crystal  symmetry  case  measured  functional  remark  result
ordered Hf₀.₅Zr₀.₅PdGe  Pmn2₁, No. 31  -  -  r²SCAN+D3(BJ)+SOC  -  calculated band gap 0.00 eV
SrScHfPt₂  I4̄m2, No. 119  (100)-oriented surface, 6.8 Å thick layer  -  PBEsol  -  surface energy 1.40 J/m2
Ca₂NbN₃  Cmc2₁, No. 36  -  -  HSE06  -  calculated widest gap near the Fermi level 3.880 eV; calculated gap between filled and empty levels 3.880 eV
NbPtAu  Cmcm, No. 63  (001)-oriented surface, 6.9 Å thick layer  -  r2SCAN  -  work function 4.91 eV
Ag₂Cr₂O₇  P1̄, No. 2  -  -  LDA  -  calculated widest gap near the Fermi level 1.311 eV; calculated gap between filled and empty levels 1.311 eV
ScHfPd4Pt2  P-4m2  -  -  HSE06  -  calculated band gap 0.00 eV
Zr₃Te  -  (110) film, thickness ≈ 10 Å  -  HSE06  -  calculated band gap 0.00 eV
HfS₂Br₂  C2/m, No. 12  sheet, 2 monolayers  -  HSE12  -  calculated smallest direct gap 3.044 eV
SrTe  P6₃/mmc, No. 194  (101̄0)-oriented surface, 11.9 Å thick layer  SrTe (Fm-3m): electron affinity 2.4 eV (temperature dependence of conductivity and thermionic emission)  PBEsol  -  electron affinity 3.41 eV
Ca2GeO4  Fddd  -  -  optB86b-vdW  -  hole mass (harmonic mean over directions) 1.601 m_e
CsHSe  R3m, No. 160  (112̄0)-oriented surface, 11.2 Å thick layer  -  HSE06  -  ionization energy 4.94 eV
Fe₃Al  Fm3̄m, No. 225  substitutional silver impurity at the aluminum site (Ag_Al), 12.5% Ag doping  -  PBEsol+DMFT  -  largest lasting moment of a d shell in the paramagnet 2.236 μB; largest instantaneous moment of a d shell 2.557 μB
cinnabar-type CdTe  P3121  Ca substituting for Cd, 3.7% Ca  undoped CdTe (phase not stated): band gap 1.5 eV (unstressed)  vdW-DF-cx  -  calculated widest gap near the Fermi level 0.206 eV; calculated gap between filled and empty levels 0.206 eV
HfP₂O₆F₂  P3̄m1, No. 164  sheet, 3 monolayers  -  rVV10  -  cleavage energy 0.30 J/m2
Sc10Sn3Sb3  P31m  In substituting for Sb, 1 in 9  -  r²SCAN+D3(BJ)  -  density of states within about 0.4 eV of the Fermi level 0.730 states/eV per atom
scheelite ScVO₄  -  substitutional copper impurity at the vanadium site (Cu_V), site fraction 1/10  -  r²SCAN+D3(BJ)-ATM  -  net spin moment of the cell 4 μB; largest spin moment on one atom 1.036 μB
HfNbV2C4  R3m  -  -  r2SCAN  -  formation energy -0.68 eV/atom
FeNb₂O₆  C2/m, No. 12  (001)-oriented surface, 17.9 Å thick layer  -  HSE06  -  largest spin moment on one atom 3.553 μB
Ti₅V₃C₂N₂  Cm, No. 8  (010)-oriented surface, 6.8 Å thick layer  -  LDA  doubtful: differences from other cells or methods may come from unequal k-meshes, smearings or other settings  largest spin moment on one atom 0.879 μB
CuFeSb  R-3m  Co substituting for Fe, 1 in 8  -  HSE12  -  density of states within about 0.4 eV of the Fermi level 0.237 states/eV per atom; spin polarisation near the Fermi level 12.36 %; net spin moment of the cell 20.59 μB; largest spin moment on one atom 2.998 μB
ordered Sn₀.₁₂₅Ge₀.₈₇₅Se₀.₃₇₅Te₀.₆₂₅  Pm, No. 6  neutral germanium vacancy (V_Ge) (site 4 of 7), pure-element reservoirs, 32-atom supercell  -  r2SCAN  -  formation energy 0.29 eV
PtPd₂Ag₃  P3̄m1, No. 164  neutral silver vacancy (V_Ag), pure-element reservoirs, 36-atom supercell  -  HSE06  doubtful: it includes the strain energy of another functional's geometry  formation energy 1.34 eV
TaNb14Mo  P4/mmm  neutral Nb vacancy (site 1 of 5), 32-atom cell  -  HSE06  -  density of states within about 0.4 eV of the Fermi level 1.009 states/eV per atom
W₂CoNi  C2/m, No. 12  (010)-oriented surface, 4.2 Å thick layer  -  HSE06  doubtful  net magnetic moment 0.37 μB/atom